Within SevenNet-l3i5+D3(BJ) (machine-learned potential), ordered BeBr1.5Cl0.5 in P1, triclinic is found to have an atomic volume of 24.8 Å³/atom.

Within PBEsol, NbLiCu4 in F-43m is found to have a ΔH_f of 0.13 eV/atom.

Within PET-OMat-S (machine-learned potential), Hg2Cd2SSe2Te in C2, monoclinic is found to have a Voigt–Reuss–Hill shear modulus of 13.87 GPa, a Hill Young's modulus E_H of 37.43 GPa, a largest normal-mode wavenumber at the simulation cell's Brillouin-zone center of 242.4 cm-1, a ΔE_mix vs. I-42m Cd4SSe2Te and I-42m Hg4SSe2Te of 4.511 meV atom⁻¹, an isotropic Poisson ratio (VRH) of 0.350 and an aggregate compressional wave velocity V_P of 3.074 km s⁻¹.

GaAl2PAs2 in P3m1 (at 2 GPa) was studied in r2SCAN, where its relative volume variation equals -2.335 %.

As measured, unstrained MgSiO3 (enstatite, Pbca) has a thermal conductivity of 4.34 W/(m K) (293 K). Within PBEsol, MgSiO3 post-perovskite in Cmcm (+1% uniaxial strain along [010]) is found to have a lowest q = 0 optical phonon frequency ν_opt (minus sign if imaginary) of 200.6 cm-1, a lattice thermal conductivity at room temperature, averaged over x, y and z of 15.56 W m-1 K-1 and a κ_l,avg (300 K, no isotope scattering) of 15.80 W m-1 K-1.

Within TM, HgCdBeTe3 in Cm, monoclinic is found to have an electron effective mass m* of 0.10 m₀.

Experimentally, unstrained FeCo2Si (L2_1 full Heusler, Fm-3m) has an ordered moment of 2.6 μB (for Fe, 300 K, XMCD at L2). Within HSEsol, FeCo2Si in Fm-3m, cubic (-3.6% axial strain in the [001] direction) is found to have a mean density of states in a window of roughly ±0.2 eV centred on E_F of 0.112 states/eV per atom, an electron spin polarization in an energy window around E_F of 100 %, a largest atomic spin magnetic moment of 3.282 Bohr magnetons, an E_strain of 12.77 meV atom⁻¹ and a stress along the uniaxial loading direction (positive for tension) of -9.883 GPa.

AlGaIn2P3Sb in Cm, monoclinic (under biaxial strain of +1% in the (001) plane) was studied in HSE06 (remark: without LO-TO splitting), where its highest phonon wavenumber at q = 0 (without LO–TO splitting) equals 381 cm-1.